DFT-r2SCAN run on rhombohedral Sc4Rh2CuZn intermetallic (R-3m), neutral V_Sc (8-fold site), 32-atom simulation cell finished: average outward movement of the atoms coordinating the defect site = -0.414 Å, largest displacement of a host atom = 1.141 Å
MS1 run on trigonal rubidium sodium lead arsenide (RbNaPb2As2) (P3m1), (11-20) face, slab thickness = 4.3 Å (remark: doubtful: it includes the strain energy of another functional's geometry) finished: surface energy = 0.3 J/m2
DFT-r2SCAN run on trigonal Ti9Al3CN2 (P-3m1) finished: formation energy from the elements = -0.9 eV atom⁻¹
DFT-PBEsol run on trirutile-type nickel(II) antimonate finished: stiffness matrix element C13 = 135.9 GPa, stiffness matrix element C33 = 402.1 GPa, stiffness matrix element C44 = 93.02 GPa, maximum site-projected spin moment = 1.578 μB, Voigt-Reuss-Hill Poisson ratio ν_VRH = 0.295; vs measured: ordered moment 1.6 μB (for Ni, 1.5 K, neutron powder diffraction)
AM05 run on rhombohedral titanium tantalum carbide (TiTaC) (R3m) finished: mean density of states in a window of roughly ±0.4 eV centred on EF = 0.668 states/eV per atom
DFT-r2SCAN run on Ca2Mg3Y (P4/mmm), In substituting for Mg (14-fold site), 1 in 12 finished: mean density of states in a window of roughly ±0.4 eV centred on EF = 0.790 states/eV per atom
PET-OMat-S (machine-learned potential) run on orthorhombic scandium hafnium palladium germanide (Sc2HfPd3Ge3) (Amm2) finished: formation energy from the elements = -0.9 eV atom⁻¹
PET-OMat-S (machine-learned potential) run on Ta3Mo5 (Im-3m), neutral Ta vacancy, 32-atom cell, Ta-rich finished: formation energy = 4.5 eV
DFT (LDA) run on monoclinic gold oxide (AuO) (C2/c), (001) face, slab thickness = 5.1 Å finished: CBM depth below vacuum = 6.3 eV
DFT (LDA) run on cubic cesium calcium manganese fluoride (Cs2CaMnF6) (Fm-3m), neutral V_F, 30-atom simulation cell (remark: doubtful: the moment doesn't fit the electron count, so bands are partly filled on this k-mesh) finished: theoretical largest spacing between adjacent energy levels near the Fermi level = 1.291 eV, theoretical energy gap between occupied and unoccupied states = 0.000 eV
HSEsol+SOC run on orthorhombic barium strontium sulfide (Ba2SrS3) (Immm), (100) face, slab thickness = 11.0 Å finished: theoretical bandgap energy = 2.6 eV
DFT-r2SCAN run on tetragonal PdNi6 intermetallic (I4/mmm), Cd_Pd, substitution level 1/5 finished: mean density of states in a window of roughly ±0.4 eV centred on EF = 1.163 states/eV per atom, DOS spin polarization near EF = -73.54 %, net spin magnetization integrated over the cell = 23.2 μB, maximum site-projected spin moment = 0.825 μB
vdW-DF3-opt1 run on orthorhombic Ca2CuAu intermetallic (Cmmm) finished: atomic volume = 22 A^3/atom
DFT-r2SCAN run on orthorhombic lanthanum chromium sulfide (LaCrS3) (Pnma), (001) face, slab thickness = 6.5 Å finished: maximum site-projected spin moment = 2.955 μB
HLE17 run on MgHOF (Pnma) finished: theoretical largest spacing between adjacent energy levels near the Fermi level = 6.436 eV, theoretical energy gap between occupied and unoccupied states = 6.436 eV
PBEsol+D3(BJ) run on rhombohedral BaSrPBr (11-20) surface (R3m), slab thickness = 6.8 Å finished: theoretical direct band gap = 0.693 eV